DFT results

crystal  space group  system  theory  remark  result  experimental value
ordered YSc$_{0.5}$In$_{0.5}$N$_2$  C2/m  +1.2% uniaxial strain along [001]  r²SCAN0  -  computed lowest direct band-gap energy E$_{dir}$ 3.474 eV  -
Sr2RuSnO6  C2/m  +1% biaxial strain in the (100) plane  DFT-LDA  -  magnetic moment 0.20 Bohr magnetons per atom  -
cubic SrTiO$_3$  -  -0.5% biaxial strain in the (001) plane  SevenNet-l3i5+D3(BJ) (machine-learned potential)  -  atomic volume 11.9 Å³/atom  unstrained SrTiO3 (Pm-3m): volume 11.91 Å³/atom (diffraction)
KBi2TaO6  P4mm  -  MACE-MPA-0 (machine-learned potential)  -  formation enthalpy -1.97 eV per atom  -
Ba$_2$TiNbO$_6$  P4/mmm  -  PBEsol+U  -  D(E) averaged from about 0.2 eV below to about 0.2 eV above E$_F$ 0.196 states/eV per atom  -
K$_5$Sr$_2$As$_3$  I4/mmm  -  DFT-LDA  doubtful: it includes the strain energy of another functional's geometry  formation enthalpy -0.60 eV per atom  -
ordered BeZn$_{0.5}$Cd$_{0.5}$O$_2$  Pm  -1% uniaxial strain along [100]  DFT (PBE)  -  electron effective mass 0.31 mₑ  -
Ag$_2$InTaO$_5$  P4mm  at 15 GPa  DFT (r2SCAN)  doubtful: the gap is so narrow that the bands may be crossed or inverted  computed band-gap energy 0.02 eV  -
K$_2$AgCoF$_6$  Fm-3m  +1% biaxial strain in the (001) plane, other dimensions held  DFT (PBEsol)  doubtful: the cells may differ in a second way, such as a distortion that only some of them made, so their differences needn't come from the stated change  D(E) averaged from about 0.2 eV below to about 0.2 eV above E$_F$ 0.931 states/eV per atom; spin polarization near the Fermi level -70.09 %; maximum site-projected spin moment 2.738 Bohr magnetons  -
WMo$_2$VS$_8$  Pm  -  r²SCAN+D3(BJ)  -  D(E) averaged from about 0.4 eV below to about 0.4 eV above E$_F$ 0.386 states/eV per atom  -
Zn2SSe  P-4m2  -  PET-OMat-S+D3(BJ) (machine-learned potential)  -  min. optical phonon freq. at Γ (imag. as negative) 75.46 cm-1  -
CdF$_2$  P4$_2$/mnm  -  PBE+U  -  computed lowest direct band-gap energy E$_{dir}$ 2.882 eV  CdF2 (Fm-3m): smallest direct gap 8.7 eV
FeIrPtNi  P2/m  -  DFT (PBEsol)  not the ground state  magnetic moment 1.02 Bohr magnetons per atom  -
LaYAl$_2$O$_6$  P4/mmm  -  DFT (r2SCAN)  doubtful: it includes the strain energy of another functional's geometry  formation enthalpy -3.63 eV per atom  -
Ge$_4$Si$_3$  R3m  -3.6% biaxial strain in the (0001) plane, other dimensions held  Tersoff (force field)  -  energy difference ΔE with respect to the unstrained lattice 40.20 meV per atom; average in-plane normal stress (+ tensile, − compressive) -9.016 GPa  -
Fe2PtNi  Pmm2  -1% biaxial strain in the (010) plane  EAM (force field)  -  energy difference ΔE with respect to the unstrained lattice 2.293 meV per atom; average in-plane normal stress (+ tensile, − compressive) -3.213 GPa  -